[DFT-r2SCAN] TiGaBr₆ (space group R3̄): volume = 27 Å³/atom
[DFT-r2SCAN] GaAl₄N₂As₃ (space group I4̄m2), pressure: 12 GPa: volume = 15 Å³/atom
[DFT-HSE06] RaPtCl₆ (space group R3̄m): volume = 28 Å³/atom
[DFT-HSE06] Bi3Sb2Se (space group Immm): volume = 30 Å³/atom
[DFT-r2SCAN] MgZrPd₂ (space group Cmmm), (100) plane strained biaxially by +1.5%: volume = 17 Å³/atom
[DFT (LDA)] Y₂S₂Te (space group P3̄m1): volume = 25 Å³/atom
[DFT-PBEsol] ordered Hf₀.₇₅Ti₀.₂₅TaSi (space group Amm2), (001) plane strained biaxially by -1%: volume = 16 Å³/atom
[r2SCAN+D3(BJ)] MoNbS₄ (space group Pmma): volume = 19 Å³/atom
[DFT-r2SCAN] Zr₃O (space group R3̄c), (112̄0) plane strained biaxially by +3%: volume = 18 Å³/atom [experimental value: unstrained Zr3O (R-3c): volume 17.83 Å³/atom (diffraction)]
[DFT-PBEsol] Cs₂YScSe₄ (space group P3̄m1): volume = 30 Å³/atom
[DFT-r2SCAN] CuSn₂ (space group Fm3̄m): volume = 22 Å³/atom
[GFN1-xTB (tight binding)] Nb₁₁W (space group Cmmm): volume = 19 Å³/atom
[HSE06+D3] C₅FeO₅ (space group C2/c), (001) plane strained biaxially by -1%: volume = 16 Å³/atom [experimental value: unstrained C5FeO5 (C2/c): volume 16.01 Å³/atom (diffraction)]
[SevenNet-l3i5 (machine-learned potential)] KInBr3 (space group R-3): volume = 38 Å³/atom
[BEEF-vdW] Cu₂HgSiSeS₂Te (space group Cm): volume = 24 Å³/atom
[DFT-r2SCAN] palmierite-type Sr₃V₂O₈: volume = 14 Å³/atom [experimental value: volume 14.10 Å³/atom (diffraction)]
[PET-OMat-S (machine-learned potential)] Ti₂Au₃ (space group Cmcm): volume = 17 Å³/atom
[DFT-r2SCAN] HfV₂Ta₆C₆ (space group Immm): volume = 13 Å³/atom
[DFT-r2SCAN] SrHfTeO₆ (space group P312): volume = 15 Å³/atom
[r2SCAN+D3(BJ)] ordered GaGeTe₀.₇₅S₀.₂₅ (space group Pm): volume = 26 Å³/atom
[rev-vdW-DF2] Nb₂MoTe₆ (space group C2/m), (100) plane strained biaxially by -0.5%: volume = 26 Å³/atom
[EAM (force field)] FeNiAl₂ (space group P4/mmm): volume = 13 Å³/atom
[MACE-MPA-0+D3(BJ) (machine-learned potential)] C₂H₆N₄O₂ (space group P2₁/c) (remark: doubtful: it relaxed to a cell whose proportions differ from the given one's by over 8%): volume = 9 Å³/atom [experimental value: volume 8.43 Å³/atom (296 K, diffraction)]
[DFT-HSE06] Y3Ru2Zn4 (space group C2/m), +3% biaxial strain in the (001) plane: volume = 20 Å³/atom